Simulation summary

wurtzite-derived BeSiN$_{2}$ by PET-OMat-S (machine-learned potential) → mean atomic volume 8.5 Å³ per atom [experimental value: volume 8.36 Å³/atom (diffraction)]
rocksalt LaP, -1.5% biaxial strain parallel to (001) by PBE → mean atomic volume 27.0 Å³ per atom [experimental value: unstrained LaP (Fm-3m): volume 27.34 Å³/atom (diffraction)]
anatase HfO$_{2}$ by WC → total energy relative to the CaF₂-type structure -12.98 meV per atom
Pb3SnTi2O9 (Pmm2) by PBEsol (remark: doubtful) → hole effective mass (harmonic mean over directions) 0.537 m_0